Relaxed structures from a DFT study of Au on Si's site in Si2CN4 (Aea2)

They can include metastable forms and reference structures, such as a clean host or a free molecule. Learned potentials proposed many of the starting structures, and made any amorphous part.

A periodic cell (AuC24N96Si47, charge +2, atomic moments summing to 0.8 μB), relaxed in r2SCAN with forces of up to 0.13 eV/Å left:
168
Lattice="0 -13.9259 0 0 0 -14.5487 10.9346 -6.963 -7.2743" pbc="T T T"
N 10.229 -17.106 -21.048
Si 7.679 -18.091 -19.407
Si 10.414 -16.793 -19.394
Si 8.736 -9.801 -19.406
C 8.21 -6.993 -19.17
N 8.063 -5.798 -19.187
N 10.837 -15.181 -19.055
N 8.357 -8.189 -19.089
N 7.537 -10.807 -18.683
N 10.252 -10.168 -18.664
N 8.896 -17.151 -18.618
Si 8.694 -16.781 -16.955
Si 7.716 -11.163 -17.007
Si 4.954 -9.923 -17.045
Si 10.41 -9.783 -16.992
Si 6.007 -4.232 -16.966
N 10.786 -8.147 -16.77
N 8.219 -15.185 -16.683
C 8.153 -13.983 -16.729
N 8.069 -12.779 -16.709
C 10.883 -6.951 -16.676
N 5.622 -5.96 -16.692
C 5.313 -7.076 -16.435
N 6.189 -10.794 -16.259
N 3.443 -10.185 -16.252
N 7.512 -17.822 -16.208
N 10.216 -17.059 -16.195
N 8.897 -10.16 -16.25
N 4.973 -8.268 -16.177
N 4.77 -3.308 -16.214
Si 3.845 -9.149 -14.96
Si 4.955 -16.773 -14.562
Si 6.026 -11.125 -14.565
Si 8.739 -9.793 -14.573
Si 2.182 -4.093 -14.561
Si 7.681 -18.097 -14.508
Si 10.39 -16.71 -14.514
N 5.335 -15.124 -14.394
C 5.482 -13.933 -14.351
C 10.915 -13.895 -14.295
N 8.299 -8.179 -14.346
C 8.174 -6.982 -14.29
C 2.62 -6.923 -14.252
N 10.741 -15.087 -14.248
N 5.578 -12.726 -14.248
N 2.755 -8.144 -14.213
N 8.016 -5.792 -14.184
N 2.491 -5.74 -14.23
N 2.918 -12.741 -14.146
N 4.813 -10.052 -13.863
N 6.156 -17.718 -13.783
N 8.878 -17.1 -13.782
N 7.532 -10.781 -13.826
N 10.255 -10.105 -13.821
N 0.687 -3.728 -13.792
N 3.428 -3.172 -13.809
N 2.546 -11.928 -13.47
Si 4.902 -9.752 -12.152
Si 8.736 -16.731 -12.101
Si 7.663 -11.104 -12.137
Si 10.406 -9.763 -12.141
Si 0.528 -4.18 -12.125
Si 6.012 -4.134 -12.102
Si 3.278 -2.873 -12.126
N 2.876 -15.143 -11.916
N 8.344 -15.108 -11.851
C 8.178 -13.916 -11.867
N 5.136 -8.118 -11.854
C 0.033 -7.021 -11.89
C 5.39 -6.937 -11.869
N 0.172 -5.821 -11.948
N 8 -12.722 -11.826
N 10.78 -8.149 -11.839
N 5.619 -5.758 -11.837
Si 2.247 -11.35 -11.63
C 2.729 -14.038 -11.49
N 7.516 -17.704 -11.357
N 10.248 -17.088 -11.364
N 6.128 -10.71 -11.417
N 3.408 -10.18 -11.356
N 8.879 -10.123 -11.41
N 2.048 -3.811 -11.382
N 4.784 -3.165 -11.37
N 0.663 -10.869 -11.338
N 2.579 -12.894 -11.088
Si 7.67 -18.05 -9.678
Si 10.428 -16.805 -9.659
Si 4.941 -16.717 -9.69
Si 5.985 -11.074 -9.728
Si 8.729 -9.765 -9.739
Si 3.256 -9.734 -9.661
Si 2.213 -4.123 -9.688
Si 0.46 -11.12 -9.607
N 5.298 -15.085 -9.459
C 5.466 -13.892 -9.487
N 5.621 -12.697 -9.467
C 2.733 -6.932 -9.454
C 8.222 -6.944 -9.462
N 10.881 -15.188 -9.387
N 2.853 -8.132 -9.446
N 8.418 -8.135 -9.446
N 8.042 -5.754 -9.403
N 2.612 -5.737 -9.409
N 0.043 -12.716 -9.26
N 2.023 -10.733 -8.953
N 7.498 -10.707 -8.986
N 10.233 -10.195 -8.981
N 4.772 -10.11 -8.955
N 0.693 -3.774 -8.962
N 3.416 -3.131 -8.954
N 6.148 -17.69 -8.943
N 8.881 -17.078 -8.936
C 10.863 -6.955 -7.364
Si 8.74 -16.709 -7.255
Si 2.201 -11.086 -7.26
Si 7.666 -11.092 -7.319
Si 10.374 -9.852 -7.324
Si 4.947 -9.757 -7.276
Si 0.534 -4.123 -7.283
Si 5.995 -4.127 -7.269
Si 3.268 -2.786 -7.269
Au 10.723 -18.95 -7.217
N 10.76 -8.115 -7.245
C 8.228 -13.89 -7.051
N 2.901 -15.091 -6.986
N 8.365 -15.084 -6.994
C 2.747 -13.896 -7.027
N 2.598 -12.7 -7.008
N 8.098 -12.69 -7.042
N 5.353 -8.148 -6.998
C 5.487 -6.949 -7.034
N 5.628 -5.753 -7.005
N 0.152 -5.74 -7.007
N 6.157 -10.759 -6.559
N 8.878 -10.099 -6.552
N 7.501 -17.679 -6.515
N 0.691 -10.714 -6.514
N 3.424 -10.103 -6.531
N 2.048 -3.763 -6.539
N 4.778 -3.164 -6.517
Si 6.027 -11.156 -4.899
Si 3.27 -9.754 -4.853
Si 2.196 -4.139 -4.872
Si 4.947 -16.772 -4.837
Si 0.537 -11.089 -4.832
C 5.481 -13.962 -4.601
C 0.019 -13.918 -4.618
N 5.593 -12.758 -4.607
N 0.195 -12.728 -4.611
C 2.763 -6.949 -4.596
N 2.569 -5.762 -4.603
N 5.366 -15.161 -4.525
N 2.971 -8.135 -4.511
N 4.839 -10.113 -4.157
N 6.144 -17.802 -4.087
N 2.07 -10.733 -4.092
N 0.679 -3.794 -4.122
N 3.423 -3.191 -4.104
Si 0.523 -4.2 -2.462
Si 2.191 -11.164 -2.411
Si 3.273 -2.865 -2.434
N 2.727 -12.768 -2.276
C 2.834 -13.968 -2.238
C 0.06 -7.028 -2.177
N 0.191 -5.824 -2.174
N 2.965 -15.161 -2.111
N 0.654 -10.929 -1.767
N 2.03 -3.804 -1.687

A periodic cell (AuC12N48Si23, charge +1), relaxed in r2SCAN with forces of up to 0.13 eV/Å left:
84
Lattice="10.9346 0 0 5.4673 -6.963 -7.2743 5.4673 6.963 -7.2743" pbc="T T T"
C 16.416 0.002 -14.327
C 21.321 -0.065 -14.139
N 19.322 -1.179 -11.904
N 13.934 -1.132 -11.851
C 13.652 0.038 -11.914
N 13.342 1.205 -11.925
C 19.072 -0.001 -11.845
N 18.813 1.17 -11.731
Si 7.799 -4.163 -9.733
Si 13.187 -4.134 -9.722
Si 10.487 -2.774 -9.733
Si 15.925 -2.8 -9.696
Si 16.937 2.812 -9.713
Si 11.469 2.861 -9.726
Si 8.72 4.129 -9.687
Si 14.207 4.152 -9.713
C 10.975 0.038 -9.518
N 11.063 1.238 -9.529
N 10.888 -1.164 -9.449
N 16.319 -1.197 -9.379
C 16.412 0.005 -9.44
N 16.491 1.207 -9.434
N 17.187 -3.817 -9.092
N 11.676 -3.769 -8.966
N 8.968 -3.133 -9.003
N 12.987 3.183 -8.966
N 10.255 3.816 -8.957
N 15.726 3.795 -8.968
N 14.415 -3.195 -8.946
N 7.519 3.143 -8.949
Si 11.483 -4.156 -7.296
Si 8.79 -2.764 -7.343
Si 14.159 -2.801 -7.289
Si 7.7 2.836 -7.273
Si 13.139 2.823 -7.29
Si 15.869 4.09 -7.299
Si 10.432 4.157 -7.28
Au 5.877 -4.536 -7.231
N 11.038 -5.759 -7.051
N 8.388 -1.161 -7.057
N 13.652 -1.21 -7.059
C 13.61 -0.002 -7.077
C 8.223 0.033 -7.034
N 13.546 1.198 -7.037
N 10.854 5.764 -6.995
N 16.198 5.763 -7.045
N 8.062 1.223 -6.946
N 15.476 -5.862 -6.649
N 7.644 -3.789 -6.581
N 10.28 -3.147 -6.554
N 12.999 -3.832 -6.532
N 15.688 -2.893 -6.503
N 6.185 3.209 -6.53
N 11.631 3.158 -6.533
N 8.909 3.826 -6.536
N 14.368 3.776 -6.54
Si 7.665 -4.096 -4.875
Si 10.411 -2.8 -4.865
Si 6.054 2.868 -4.853
Si 8.79 4.195 -4.858
Si 14.235 4.166 -4.869
Si 13.124 -4.162 -4.842
Si 4.899 -2.739 -4.803
Si 11.504 2.819 -4.846
N 10.743 -1.169 -4.615
C 10.939 0.019 -4.608
C 5.421 0.067 -4.57
N 5.699 1.236 -4.608
N 5.126 -1.101 -4.47
N 11.128 1.208 -4.538
N 11.619 -3.755 -4.104
N 6.166 -3.678 -4.122
N 3.413 -3.215 -4.077
N 8.903 -3.183 -4.112
N 7.563 3.239 -4.112
N 13.052 3.151 -4.131
N 4.83 3.834 -4.134
N 10.304 3.822 -4.108
N 2.818 -1.217 -2.151
N 8.366 -1.192 -2.156
C 2.782 -0.014 -2.184
C 8.225 0.004 -2.228
N 8.086 1.2 -2.239
N 2.738 1.194 -2.146

A periodic cell (AuC12N48Si23, charge -3), relaxed in r2SCAN with forces of up to 0.18 eV/Å left:
84
Lattice="10.9346 0 0 5.4673 -6.963 -7.2743 5.4673 6.963 -7.2743" pbc="T T T"
C 16.4 0.063 -14.309
N 19.369 -1.179 -11.928
N 13.84 -1.133 -11.877
C 19.156 0.008 -11.904
N 18.906 1.182 -11.789
C 13.66 0.053 -11.738
N 13.485 1.231 -11.527
Si 7.705 -4.205 -9.749
Si 13.179 -4.126 -9.679
Si 10.415 -2.799 -9.688
Si 16.957 2.736 -9.694
Si 11.477 2.888 -9.688
Si 14.256 4.15 -9.66
Si 15.969 -2.962 -9.645
Si 8.713 4.124 -9.641
N 10.704 -1.136 -9.479
C 10.908 0.053 -9.479
N 16.588 1.109 -9.456
N 16.331 -1.29 -9.383
C 16.461 -0.099 -9.445
N 11.094 1.246 -9.424
N 17.12 -4.026 -9.193
N 8.922 -3.221 -8.951
N 11.67 -3.715 -8.928
N 14.414 -3.23 -8.923
N 7.535 3.086 -8.916
N 12.991 3.225 -8.922
N 15.752 3.696 -8.927
N 10.247 3.813 -8.9
N 13.427 -1.181 -7.385
Si 8.727 -2.919 -7.257
Si 14.243 -2.722 -7.258
Si 13.145 2.835 -7.253
Si 15.958 4.075 -7.256
Si 11.52 -4.067 -7.245
C 13.462 0.008 -7.204
Si 7.719 2.747 -7.238
Si 10.406 4.187 -7.237
N 15.231 -6.188 -7.124
N 11.117 -5.709 -7.017
N 8.317 -1.262 -7.034
C 8.254 -0.061 -7.028
N 8.209 1.15 -6.963
N 13.474 1.204 -6.986
N 10.743 5.833 -6.998
C 15.892 6.723 -7.026
Au 6.018 -5.042 -6.922
N 5.527 5.616 -6.904
N 7.715 -3.955 -6.454
N 13.03 -3.749 -6.494
N 10.314 -3.085 -6.518
N 6.188 3.028 -6.508
N 11.645 3.248 -6.499
N 8.886 3.803 -6.508
N 14.412 3.756 -6.547
N 15.653 -2.641 -6.433
Si 14.275 4.149 -4.887
Si 7.664 -4.134 -4.811
Si 13.169 -4.133 -4.832
Si 10.421 -2.794 -4.821
Si 4.906 -2.69 -4.813
Si 6.053 2.805 -4.814
Si 11.511 2.872 -4.807
Si 8.762 4.202 -4.832
N 11.105 1.223 -4.666
C 10.963 0.029 -4.611
N 10.816 -1.168 -4.513
N 5.703 1.2 -4.49
C 5.447 0.031 -4.333
N 13.089 3.161 -4.177
N 11.636 -3.79 -4.083
N 6.169 -3.66 -4.057
N 8.914 -3.144 -4.058
N 5.193 -1.126 -4.107
N 7.556 3.223 -4.081
N 4.84 3.803 -4.098
N 10.272 3.847 -4.112
N 3.428 -3.21 -4.018
N 2.86 1.148 -2.383
N 7.91 1.156 -2.279
C 2.809 -0.045 -2.23
C 8.223 -0.002 -2.175
N 8.5 -1.174 -2.057
N 2.772 -1.246 -2.043

A periodic cell (AuC24N96Si47, charge -3), relaxed in r2SCAN with forces of up to 0.16 eV/Å left:
168
Lattice="0 -13.9259 0 0 0 -14.5487 10.9346 -6.963 -7.2743" pbc="T T T"
N 10.137 -16.598 -21.013
Si 7.667 -18.072 -19.389
Si 10.347 -16.637 -19.398
Si 8.769 -9.779 -19.44
N 8.391 -8.153 -19.208
C 8.174 -6.965 -19.183
N 7.915 -5.795 -19.061
C 10.895 -13.91 -18.891
N 10.645 -15.072 -18.7
N 7.552 -10.742 -18.662
N 10.27 -10.134 -18.662
N 8.864 -17.142 -18.591
Si 7.708 -11.101 -16.988
Si 4.94 -9.81 -16.978
Si 10.418 -9.739 -16.998
Si 5.979 -4.156 -16.966
Si 8.704 -16.753 -16.948
C 10.929 -20.831 -16.766
C 8.191 -13.934 -16.723
N 8.118 -12.728 -16.74
N 5.323 -8.177 -16.716
N 10.774 -8.106 -16.749
C 5.456 -6.979 -16.738
N 5.589 -5.78 -16.7
N 8.257 -15.136 -16.641
N 3.438 -10.202 -16.256
N 7.488 -17.73 -16.2
N 10.225 -17.075 -16.196
N 6.19 -10.761 -16.24
N 8.913 -10.115 -16.229
N 4.761 -3.189 -16.218
Si 6.022 -11.094 -14.556
Si 3.241 -9.899 -14.566
Si 8.753 -9.765 -14.551
Si 7.645 -18.057 -14.527
Si 4.906 -16.739 -14.549
Si 10.389 -16.734 -14.527
Si 2.227 -4.244 -14.539
N 5.271 -15.108 -14.293
N 10.738 -15.093 -14.262
C 5.463 -13.917 -14.319
C 10.916 -13.903 -14.316
N 5.671 -12.73 -14.287
N 2.859 -8.242 -14.334
N 8.371 -8.142 -14.281
C 2.777 -7.044 -14.328
C 8.189 -6.949 -14.288
N 2.724 -5.833 -14.262
Au 0.533 -12.034 -14.217
N 8.005 -5.76 -14.233
N 0.016 -1.38 -14.178
N 6.132 -17.69 -13.788
N 8.865 -17.086 -13.795
N 2.225 -10.929 -13.762
N 7.548 -10.746 -13.811
N 4.835 -10.093 -13.833
N 10.265 -10.115 -13.794
N 0.695 -3.966 -13.802
N 3.399 -3.193 -13.799
Si 8.728 -16.743 -12.108
Si 2.169 -11.12 -12.122
Si 7.691 -11.092 -12.129
Si 4.927 -9.78 -12.148
Si 10.431 -9.781 -12.105
Si 0.548 -4.178 -12.108
Si 5.98 -4.132 -12.116
Si 3.254 -2.778 -12.134
N 2.921 -15.076 -11.889
N 8.318 -15.113 -11.869
C 8.195 -13.916 -11.887
N 8.067 -12.715 -11.855
N 5.325 -8.153 -11.855
C 5.449 -6.954 -11.897
N 5.571 -5.755 -11.88
C 2.715 -13.89 -11.764
N 10.843 -8.173 -11.82
N 0.214 -5.769 -11.716
N 2.531 -12.716 -11.558
N 7.493 -17.703 -11.371
N 10.234 -17.098 -11.403
N 6.17 -10.734 -11.394
N 0.682 -10.631 -11.362
N 3.432 -10.127 -11.37
N 8.905 -10.124 -11.374
N 2.054 -3.751 -11.37
N 4.766 -3.163 -11.372
Si 7.664 -18.098 -9.693
Si 10.456 -16.92 -9.658
Si 4.932 -16.734 -9.698
Si 6.021 -11.096 -9.721
Si 0.524 -11.032 -9.717
Si 3.287 -9.764 -9.713
Si 8.777 -9.803 -9.681
Si 2.203 -4.118 -9.703
N 7.843 -5.854 -9.586
N 5.224 -15.093 -9.461
C 5.453 -13.911 -9.481
C 8.175 -7.005 -9.486
C 2.759 -6.938 -9.457
N 10.771 -15.239 -9.413
N 0.145 -12.675 -9.438
N 5.67 -12.726 -9.445
N 8.462 -8.175 -9.377
N 2.987 -8.12 -9.408
N 2.539 -5.751 -9.439
N 7.527 -10.753 -8.963
N 2.042 -10.688 -8.95
N 10.267 -10.257 -8.951
N 4.807 -10.134 -8.968
N 6.148 -17.688 -8.941
N 8.902 -17.211 -8.943
N 0.698 -3.736 -8.949
N 3.424 -3.174 -8.938
N 7.902 -15.153 -7.422
Si 8.725 -16.691 -7.284
Si 7.69 -11.153 -7.29
Si 2.202 -11.06 -7.282
Si 10.46 -9.882 -7.269
Si 4.977 -9.767 -7.298
Si 0.536 -4.118 -7.281
Si 6.007 -4.112 -7.258
Si 3.265 -2.793 -7.268
C 7.974 -13.968 -7.233
C 2.732 -13.893 -7.062
C 5.483 -6.941 -7.065
N 9.741 -6.211 -7.135
N 2.874 -15.092 -7.023
N 8.025 -12.774 -7.002
N 2.59 -12.697 -7.05
N 5.379 -8.144 -7.04
C 10.382 -7.235 -7.034
N 0.159 -5.746 -7.038
N 5.573 -5.74 -7.032
N 3.454 -10.102 -6.568
N 7.503 -17.7 -6.501
N 0.694 -10.715 -6.524
N 6.179 -10.746 -6.541
N 8.914 -10.213 -6.541
N 2.048 -3.77 -6.525
N 4.773 -3.148 -6.512
Si 6.039 -11.098 -4.863
Si 3.308 -9.795 -4.882
Si 2.208 -4.155 -4.853
Si 4.925 -16.735 -4.829
Si 0.552 -11.085 -4.828
N 0.172 -12.742 -4.689
N 5.264 -15.1 -4.556
C 0.038 -13.933 -4.634
C 5.475 -13.914 -4.603
N 5.683 -12.728 -4.587
N 2.942 -8.162 -4.606
C 2.775 -6.971 -4.643
N 2.616 -5.775 -4.628
N 2.128 -10.799 -4.202
N 6.138 -17.7 -4.086
N 4.824 -10.131 -4.122
N 0.688 -3.839 -4.103
N 3.405 -3.179 -4.092
Si 2.212 -11.18 -2.492
N 2.826 -12.788 -2.404
Si 0.541 -4.264 -2.427
Si 3.229 -2.85 -2.404
C 2.801 -13.979 -2.262
C 0.016 -7.093 -2.191
N 0.192 -5.889 -2.206
N 2.803 -15.182 -2.091
N 0.698 -10.987 -1.931
N 2.058 -3.889 -1.675

A periodic cell (AuC12N48Si23, charge -3), relaxed in r2SCAN:
84
Lattice="10.9346 0 0 5.4673 -6.963 -7.2743 5.4673 6.963 -7.2743" pbc="T T T"
C 16.352 0.051 -14.341
N 19.262 -1.257 -11.898
C 19.085 -0.066 -11.894
C 13.626 0.16 -11.862
N 13.8 -1.043 -11.834
N 18.869 1.118 -11.812
N 13.46 1.35 -11.795
Si 7.663 -4.182 -9.714
Si 13.151 -4.107 -9.712
Si 15.928 -2.907 -9.659
Si 10.399 -2.816 -9.728
Si 16.919 2.776 -9.682
Si 11.448 2.882 -9.705
Si 8.688 4.131 -9.671
N 10.807 -1.167 -9.602
C 10.927 0.033 -9.579
Si 14.209 4.155 -9.648
N 11.045 1.236 -9.515
C 16.409 -0.052 -9.407
N 16.54 1.156 -9.411
N 16.27 -1.242 -9.338
N 17.069 -3.969 -9.189
N 11.636 -3.749 -8.954
N 8.906 -3.175 -8.973
N 14.355 -3.177 -8.956
N 7.498 3.133 -8.919
N 12.959 3.185 -8.924
N 15.716 3.749 -8.921
N 10.213 3.803 -8.914
Si 11.452 -4.098 -7.272
Si 14.166 -2.839 -7.274
Si 8.768 -2.741 -7.294
N 8.675 -1.019 -7.309
Si 13.061 2.777 -7.257
Si 10.379 4.192 -7.252
N 6.716 -6.5 -7.18
N 13.48 -1.266 -7.162
Si 7.682 2.855 -7.234
Si 15.834 4.074 -7.239
N 10.951 -5.709 -7.054
C 13.431 -0.067 -7.111
C 8.4 0.126 -7.104
N 13.347 1.135 -7.014
N 10.829 5.809 -7.027
C 5.883 6.573 -7.004
Au 5.511 -4.839 -6.885
N 8.17 1.293 -6.855
N 16.006 5.656 -6.802
N 12.979 -3.876 -6.522
N 10.329 -3.056 -6.524
N 15.607 -2.959 -6.468
N 6.146 3.109 -6.519
N 11.566 3.197 -6.502
N 14.332 3.649 -6.528
N 8.836 3.933 -6.522
N 7.603 -3.463 -6.438
Si 7.65 -3.951 -4.892
Si 14.202 4.08 -4.881
Si 13.129 -4.199 -4.839
Si 4.868 -2.761 -4.835
Si 10.424 -2.783 -4.823
Si 6.035 2.818 -4.837
Si 11.434 2.871 -4.794
Si 8.719 4.3 -4.832
C 10.919 0.039 -4.583
N 10.962 1.242 -4.609
N 10.866 -1.168 -4.507
C 5.399 0.039 -4.504
N 5.79 1.182 -4.521
N 5.009 -1.096 -4.418
N 13.014 3.114 -4.163
N 11.613 -3.812 -4.084
N 7.525 3.272 -4.102
N 4.78 3.745 -4.118
N 10.234 3.916 -4.125
N 6.168 -3.585 -4.041
N 3.393 -3.257 -4.043
N 8.925 -3.102 -4.034
N 2.833 1.177 -2.381
C 2.797 -0.018 -2.259
C 8.2 0.013 -2.168
N 8 1.199 -2.242
N 2.789 -1.227 -2.128
N 8.375 -1.178 -2.052

A periodic cell (AuC12N48Si23, charge -3), relaxed in r2SCAN with forces of up to 0.19 eV/Å left:
84
Lattice="10.9346 0 0 5.4673 -6.963 -7.2743 5.4673 6.963 -7.2743" pbc="T T T"
C 16.386 0.098 -14.372
C 11.055 -0.475 -13.887
N 10.932 0.484 -13.185
C 19.117 -0.002 -11.961
N 18.888 1.178 -11.961
N 19.296 -1.194 -11.899
N 13.824 -1.096 -11.904
C 13.667 0.102 -11.79
N 13.523 1.286 -11.604
Si 16.968 2.71 -9.766
Si 7.668 -4.213 -9.744
Si 13.18 -4.087 -9.72
Si 15.971 -2.966 -9.685
Si 10.393 -2.773 -9.735
Si 11.483 2.919 -9.741
Si 8.701 4.117 -9.694
Si 14.271 4.17 -9.715
N 16.678 1.068 -9.573
N 10.69 -1.108 -9.533
C 16.533 -0.133 -9.514
C 10.92 0.077 -9.549
N 11.14 1.265 -9.499
N 16.404 -1.32 -9.405
N 17.064 -4.082 -9.199
N 11.658 -3.697 -8.99
N 8.901 -3.201 -9.001
N 14.382 -3.127 -8.992
N 7.527 3.085 -8.958
N 12.979 3.299 -8.964
N 15.718 3.589 -8.986
N 10.234 3.815 -8.948
N 13.39 -1.089 -7.414
Si 11.497 -4.03 -7.308
Si 8.708 -2.902 -7.295
Si 14.171 -2.633 -7.341
Si 7.729 2.751 -7.275
Si 13.144 2.922 -7.299
Si 15.973 3.983 -7.339
Si 10.388 4.219 -7.291
N 5.767 5.476 -7.296
C 13.46 0.101 -7.24
N 11.132 -5.679 -7.07
N 8.338 -1.222 -7.12
C 8.301 -0.026 -7.087
N 10.713 5.871 -7.076
N 8.295 1.188 -6.997
N 13.511 1.294 -7.031
Au 5.113 -4.633 -6.63
N 13.001 -3.68 -6.561
N 10.318 -3.045 -6.574
N 14.423 3.832 -6.581
N 7.687 -3.899 -6.511
N 15.619 -2.545 -6.515
N 6.174 2.938 -6.538
N 11.644 3.304 -6.539
N 8.872 3.845 -6.549
Si 7.693 -4.068 -4.894
Si 13.173 -4.123 -4.913
Si 10.444 -2.77 -4.879
Si 4.904 -2.686 -4.853
Si 11.499 2.889 -4.856
Si 8.757 4.242 -4.867
Si 14.251 4.154 -4.901
N 11.072 1.244 -4.752
Si 6.053 2.804 -4.834
C 10.979 0.046 -4.677
N 10.884 -1.155 -4.563
N 5.749 1.214 -4.396
C 5.431 0.052 -4.341
N 5.119 -1.1 -4.192
N 13.071 3.144 -4.195
N 4.837 3.829 -4.152
N 10.27 3.869 -4.154
N 11.647 -3.792 -4.146
N 6.204 -3.592 -4.096
N 3.426 -3.214 -4.077
N 8.936 -3.084 -4.11
N 7.562 3.235 -4.125
N 2.834 1.147 -2.377
C 2.792 -0.05 -2.263
C 8.317 0.044 -2.174
N 8.028 1.216 -2.198
N 2.771 -1.254 -2.117
N 8.603 -1.13 -2.097

A periodic cell (AuC24N96Si47, charge -2, atomic moments summing to 0.8 μB), relaxed in r2SCAN with forces of up to 0.11 eV/Å left:
168
Lattice="0 -13.9259 0 0 0 -14.5487 10.9346 -6.963 -7.2743" pbc="T T T"
N 10.851 -8.288 -21.492
N 10.123 -16.61 -21.007
Si 7.659 -18.046 -19.38
Si 10.325 -16.592 -19.385
Si 8.744 -9.764 -19.433
N 8.352 -8.137 -19.219
C 8.168 -6.944 -19.182
N 7.96 -5.763 -19.068
C 10.885 -13.872 -18.91
N 10.638 -15.033 -18.703
N 7.529 -10.724 -18.66
N 10.252 -10.103 -18.662
N 8.847 -17.101 -18.582
Si 7.699 -11.09 -16.99
Si 4.949 -9.795 -16.994
Si 10.403 -9.723 -16.993
Si 5.979 -4.146 -16.956
Si 8.694 -16.73 -16.932
C 10.92 -20.82 -16.771
C 8.185 -13.916 -16.703
N 8.113 -12.71 -16.735
N 5.335 -8.166 -16.739
N 10.761 -8.093 -16.735
C 5.464 -6.968 -16.743
N 5.594 -5.77 -16.688
N 8.255 -15.116 -16.608
N 3.445 -10.168 -16.26
N 7.485 -17.719 -16.19
N 10.218 -17.07 -16.195
N 6.182 -10.747 -16.241
N 8.896 -10.098 -16.229
N 4.758 -3.175 -16.217
Si 6.015 -11.076 -14.559
Si 3.265 -9.811 -14.581
Si 7.644 -18.048 -14.518
Si 4.91 -16.715 -14.548
Si 10.387 -16.723 -14.529
Si 8.745 -9.758 -14.547
Si 2.223 -4.183 -14.53
Au 0.513 -11.804 -14.425
N 2.925 -8.156 -14.379
N 5.299 -15.089 -14.296
N 10.756 -15.09 -14.258
C 5.462 -13.895 -14.319
C 10.923 -13.899 -14.317
N 5.635 -12.702 -14.282
N 8.365 -8.134 -14.271
C 2.805 -6.964 -14.328
C 8.189 -6.941 -14.282
N 2.715 -5.761 -14.216
N 8.011 -5.75 -14.229
N 6.127 -17.675 -13.788
N 8.872 -17.085 -13.782
N 2.178 -10.785 -13.784
N 7.538 -10.742 -13.812
N 4.83 -10.072 -13.833
N 10.257 -10.115 -13.796
N 0.693 -3.889 -13.8
N 3.395 -3.13 -13.798
Si 8.739 -16.739 -12.096
Si 7.677 -11.091 -12.131
Si 2.162 -11.036 -12.137
Si 10.421 -9.79 -12.109
Si 4.934 -9.749 -12.147
Si 0.538 -4.135 -12.11
Si 5.978 -4.107 -12.114
Si 3.253 -2.744 -12.124
N 2.932 -15.041 -11.856
C 8.213 -13.911 -11.875
N 8.042 -12.716 -11.856
C 5.454 -6.927 -11.888
N 5.581 -5.729 -11.866
N 8.384 -15.102 -11.839
C 2.695 -13.855 -11.825
N 10.839 -8.182 -11.821
N 5.326 -8.126 -11.85
N 0.202 -5.734 -11.758
N 2.466 -12.677 -11.718
N 7.492 -17.682 -11.368
N 10.245 -17.126 -11.377
N 6.157 -10.724 -11.397
N 0.657 -10.62 -11.384
N 3.43 -10.101 -11.375
N 8.895 -10.127 -11.377
N 2.042 -3.712 -11.369
N 4.764 -3.138 -11.37
Si 7.657 -18.086 -9.694
Si 4.929 -16.727 -9.692
Si 6.002 -11.089 -9.721
Si 0.509 -11.022 -9.73
Si 8.759 -9.796 -9.688
Si 3.278 -9.744 -9.708
Si 2.194 -4.1 -9.705
Si 10.447 -16.904 -9.649
N 7.85 -5.839 -9.597
C 5.441 -13.904 -9.476
N 0.142 -12.664 -9.468
N 5.633 -12.714 -9.455
C 8.168 -6.994 -9.502
C 2.743 -6.924 -9.465
N 2.518 -5.739 -9.471
N 10.836 -15.252 -9.403
N 5.237 -15.089 -9.44
N 8.457 -8.164 -9.384
N 2.973 -8.106 -9.395
N 2.029 -10.682 -8.964
N 7.513 -10.746 -8.966
N 10.253 -10.252 -8.957
N 4.792 -10.124 -8.965
N 0.686 -3.72 -8.95
N 6.149 -17.677 -8.935
N 8.909 -17.21 -8.93
N 3.419 -3.166 -8.935
N 7.902 -15.133 -7.421
N 9.823 -20.015 -7.26
Si 8.702 -16.668 -7.276
Si 2.194 -11.062 -7.297
Si 7.671 -11.137 -7.292
Si 10.426 -9.869 -7.281
Si 4.956 -9.761 -7.295
Si 0.532 -4.112 -7.283
Si 5.999 -4.11 -7.254
Si 3.259 -2.791 -7.265
C 7.969 -13.947 -7.232
C 2.72 -13.893 -7.069
N 2.573 -12.697 -7.065
C 10.337 -7.18 -7.135
C 5.467 -6.938 -7.052
N 2.867 -15.09 -7.022
N 8.016 -12.753 -7.007
N 5.342 -8.139 -7.022
N 0.155 -5.741 -7.043
N 5.583 -5.74 -7.023
N 3.436 -10.113 -6.561
N 7.495 -17.687 -6.497
N 0.685 -10.721 -6.529
N 6.163 -10.735 -6.542
N 8.895 -10.193 -6.538
N 2.042 -3.764 -6.522
N 4.765 -3.148 -6.508
Si 6.023 -11.099 -4.869
Si 3.292 -9.787 -4.881
Si 2.199 -4.154 -4.852
Si 4.917 -16.732 -4.828
Si 0.548 -11.103 -4.846
N 0.192 -12.754 -4.673
C 0.044 -13.946 -4.632
C 5.466 -13.916 -4.604
N 5.665 -12.729 -4.605
N 2.921 -8.16 -4.602
C 2.765 -6.967 -4.638
N 2.617 -5.771 -4.619
N 5.257 -15.102 -4.535
N 2.098 -10.774 -4.17
N 6.126 -17.698 -4.078
N 4.808 -10.132 -4.128
N 0.678 -3.843 -4.1
N 3.398 -3.179 -4.089
Si 2.259 -11.179 -2.485
N 2.856 -12.775 -2.369
Si 0.534 -4.261 -2.424
Si 3.226 -2.846 -2.406
C 2.818 -13.971 -2.251
C 0.043 -7.097 -2.183
N 0.189 -5.892 -2.195
N 2.801 -15.172 -2.093
N 0.718 -10.999 -1.887
N 2.047 -3.868 -1.673
